DFT results

formula, space group, case, method, remark, calculated band gap [eV], experiment
BaHAt, P4/nmm, "(100) surface, 14.2 Å film", r2SCAN meta-GGA, -, 3.26, -
monoclinic Al2GaTe3, C2/m, "2D sheet, 2L", HSE06+D3(BJ), -, 2.25, -
rhombohedral MgNiO3 (0001) surface, R-3, slab thickness = 4.5 Å, GW (G₀W₀@r2SCAN), -, 3.75, -
monoclinic Cu6Ni5, C2/m, -, HSE06 hybrid DFT, -, 0.00, -
cubic Mo3V (110) surface, Fm-3m, slab thickness = 6.5 Å, DFT (PBEsol), -, 0.00, -
TaRh4, I4/mmm, -, DFT (PBEsol), -, 0.00, -
orthorhombic ordered Cs0.5K0.5C (010) surface, Pnma, slab thickness = 14.6 Å, HISS, -, 3.89, -
europium orthovanadate, -, "slab model of the (001) surface, ~11 Å thick, outermost O replaced by S", HSEsol, "doubtful: the run may have ended in a false, metastable or unconverged electronic or spin state", 0.00, -
monoclinic CoNi3Pt2 (010) surface, Cm, slab thickness = 3.9 Å, HISS, -, 0.00, -
Ta2WMo3N4, P4mm, -, r2SCAN+SOC, -, 0.00, -
tetragonal Ni3RuY4 (110) surface, P4/mmm, slab thickness = 7.1 Å, DFT (PBEsol), -, 0.00, -
orthorhombic ClO3PbV (001) surface, Pnma, slab thickness = 3.6 Å, DFT (PBEsol), -, 2.32, "bulk ClO3PbV (Pnma): band gap 2.25 eV (powder, diffuse reflectance)"
Y2FeIrGa4, Amm2, -, DFT (PBEsol), not the ground state, 0.00, -
Pd2In, Pnma, "(001) surface, 4.1 Å film", HSE12s, -, 0.00, -
fergusonite lutetium niobate (010) surface, -, slab thickness = 5.4 Å, HISS+SOC, -, 6.47, -
trigonal MoNbTi (11-20) surface, P3m1, slab thickness = 11.2 Å, r2SCAN meta-GGA, -, 0.00, -